Task: estimate the DFT-PBEsol result for a (110)-oriented Hf2Zr3N5 surface (space group I4/mmm, #139) (film 9.1 angstroms in thickness).
Answer: E_vac − EF 2.18 eV

Q: What does DFT-r2SCAN give for a N(P) center (6-fold site) in monoclinic tungsten diphosphide (substitution level 1/24)?
A: The average DOS within approximately ±0.4 eV of the Fermi level is 0.315 states/eV per atom.

Q: What does DFT-HSE06 give for a (010)-oriented Ba2Cu3O5 surface (space group Immm, #71) (film 7.9 angstroms in thickness) (remark: doubtful: it includes the strain energy of another functional's geometry)?
A: The surface energy per unit area is 0.64 J/m^2.

Q: What does r²SCAN+SOC give for a (10-10)-oriented V3Mo3Sb2 surface (space group R32, #155) (film 10.1 angstroms in thickness)?
A: The E_vac − EF is 4.13 eV.

Q: What does DFT-r2SCAN give for a (010)-oriented η-AuSn4 surface (space group Ccce, #68) (film 17.6 angstroms in thickness)?
A: The surface energy per unit area is 0.46 J/m^2.

Q: What does DFT (LDA) give for a (101)-oriented ZrV2Ga4 surface (space group I4/mmm, #139) (film 4.0 angstroms in thickness)?
A: The average DOS within approximately ±0.2 eV of the Fermi level is 1.050 states/eV per atom.

Q: What does optB88-vdW give for BaAl2Ge2 (space group I4/mmm, #139)?
A: The average DOS within approximately ±0.4 eV of the Fermi level is 0.241 states/eV per atom.

Task: estimate the DFT-r2SCAN result for VNbMo2O10 (space group P4mm).
Answer: average DOS within approximately ±0.4 eV of the Fermi level 0.257 states/eV per atom, spin polarisation in the vicinity of the Fermi level -9.91 % and max. atomic spin moment ms 0.657 μB

Task: estimate the MGGAC result for a neutral V(Rb) center in RbMnAs (space group P4/nmm, #129) (simulation box of 24 atoms).
Answer: average DOS within approximately ±0.4 eV of the Fermi level 0.386 states/eV per atom, M_tot per cell 0.000 μB and max. atomic spin moment ms 3.913 μB

Task: estimate the r²SCAN+rVV10+SOC result for the (110) surface of Ta8Mo (space group I4/mmm) (13.9 Å film).
Answer: average DOS within approximately ±0.2 eV of the Fermi level 1.213 states/eV per atom

Task: estimate the SCAN result for NaSrPb3B3N6 (space group R-3m, #166) (remark: doubtful: it includes the strain energy of another functional's geometry).
Answer: formation energy per atom -0.49 eV/atom

Q: What does DFT-r2SCAN give for a neutral In vacancy in Zr3Co2In3 (space group P31m) (24-atom cell)?
A: The average DOS within approximately ±0.4 eV of the Fermi level is 0.616 states/eV per atom.

Q: What does DFT-r2SCAN give for a Cl(F) center in silver(III) fluoride (AgF3) (space group Im-3, #204) (substitution level 1/24)?
A: The lattice constant a is 8.109 Å, the mean dopant–neighbour distance over the 2 closest atoms is 2.320 Å and the relative change in mean atomic volume is -0.495 %.

Task: estimate the DFT-r2SCAN result for the (101) surface of RhNi2Zn3 (space group P4/mmm) (11.0 Å film).
Answer: E_vac − EF 4.39 eV

Task: estimate the DFT-HSE06 result for Cs substituting for Ba in Ba2CaF6 (space group Immm) (1 in 8).
Answer: calculated largest energy gap near the Fermi level 8.127 eV, calculated energy gap between occupied and unoccupied states 0.049 eV, M_tot per cell 1 μB and max. atomic spin moment ms 0.214 μB

Task: estimate the MS2 result for an As(Si) center (10-fold site) in Co2AuSi4 (space group R-3m, #166) (substitution level 1/16) (remark: doubtful: it includes the strain energy of another functional's geometry).
Answer: substitutional energy 0.25 eV

Task: estimate the SCAN+rVV10 result for Mn5B2Ge (space group I4/mcm, #140).
Answer: average DOS within approximately ±0.4 eV of the Fermi level 0.494 states/eV per atom, spin polarisation in the vicinity of the Fermi level 19.17 % and max. atomic spin moment ms 2.827 μB

Q: What does DFT-r2SCAN give for a neutral O(i) center in K2NaTlI4 (space group P2/m, #10) (simulation box of 32 atoms)?
A: The maximum host-atom displacement is 0.535 Å.

Task: estimate the DFT-PBEsol result for Zn5S3Se2 (space group C2, #5).
Answer: calculated band gap 1.70 eV

Task: estimate the DFT-r2SCAN result for a Pd(Ag) center in Ag2GeS3 (space group Cm, #8) (substitution level 1/12).
Answer: lattice constant a 7.055 Å, lattice parameter b 11.62 Å, unit-cell parameter c 6.458 Å, mean dopant–neighbour distance over the 4 closest atoms 2.428 Å and relative change in mean atomic volume -1.423 %

Q: What does r²SCAN+SOC give for MoAl (space group P4/nmm, #129)?
A: The formation energy per atom is -0.25 eV/atom.

Q: What does DFT-r2SCAN give for a neutral Co vacancy in NbRuCoNi (space group Pmmm) (32-atom cell, from the pure elements) (remark: doubtful: it includes the strain energy of another functional's geometry)?
A: The E_form is 1.75 eV.

Q: What does DFT-r2SCAN give for SrLaBiZrO6 (space group R3, #146)?
A: The volume per atom is 16.0 Å³ per atom.

Task: estimate the vdW-DF-C09 result for the (100) surface of Y2RuF2 (space group I4/mmm) (3.5 Å film) (remark: doubtful: it includes the strain energy of another functional's geometry).
Answer: surface energy per unit area 1.43 J/m^2

Q: What does DFT-r2SCAN give for Ca3Bi2Sb (space group P63/mcm)?
A: The formation energy per atom is -0.97 eV/atom.

Task: estimate the DFT-PBEsol result for a (110)-oriented WRu2Ga surface (space group P4/mmm, #123) (film 6.3 angstroms in thickness).
Answer: calculated band gap 0.00 eV

Task: estimate the DFT-r2SCAN result for a Zr(Al) center (13-fold site) in Fe3Al2Si3 (space group P-1, #2) (substitution level 1/8) (remark: doubtful).
Answer: M_tot per cell 1 μB and max. atomic spin moment ms 1.044 μB

Task: estimate the PET-OMAD-S (machine-learned potential) result for the (100) surface of TiTaMo4 (space group Cmmm) (6.7 Å film).
Answer: surface energy per unit area 2.83 J/m^2

Task: estimate the DFT-HSE06 result for gadolinium orthoaluminate perovskite.
Answer: calculated largest energy gap near the Fermi level 6.657 eV, calculated energy gap between occupied and unoccupied states 6.657 eV and max. atomic spin moment ms 6.938 μB
In experiments on it, the optical gap is 7.08 eV (host exciton energy) and the ordered moment is 6.1 μB (for Gd, below 0.83 of the Néel temperature, neutron diffraction).

Task: estimate the MS-PBEl result for the (010) surface of Cd2HgTe3 (space group Imm2) (20.7 Å film) (remark: doubtful: it includes the strain energy of another functional's geometry).
Answer: surface energy per unit area 0.18 J/m^2

Q: What does DFT-PBEsol give for B5N4P (space group I-4, #82)?
A: The calculated largest energy gap near the Fermi level is 2.997 eV and the calculated energy gap between occupied and unoccupied states is 2.997 eV.

Task: estimate the DFT-r2SCAN result for an Y(Ba) center in BaCuSi (space group P2_13, #198) (substitution level 1/8).
Answer: average DOS within approximately ±0.4 eV of the Fermi level 0.492 states/eV per atom